Computed values

Al5GaP6 (aluminum gallium phosphide) [P31m, No. 157], under biaxial strain of +1.6% in the (0001) plane
functional: DFT-HSE06
calculated direct band gap: 2.641 eV

SrTiO3 [R3m]
functional: HSE03
calculated direct band gap: 3.462 eV
expt.: SrTiO3 (cubic perovskite, Pm-3m): smallest direct gap = 3.77 eV (single crystal, 300 K, spectroscopic ellipsometry)

lanthanum copper oxyselenide [P4/nmm, No. 129], under biaxial strain of -2.4% in the (001) plane, other dimensions fixed
functional: r2SCAN+D3(BJ)
calculated direct band gap: 1.842 eV
expt.: unstrained LaCuOSe (P4/nmm): band gap = 2.82 eV

Ag2TaNbO6 (silver tantalum niobium oxide) [R3, No. 146]
functional: PBE0@PBE
calculated direct band gap: 4.752 eV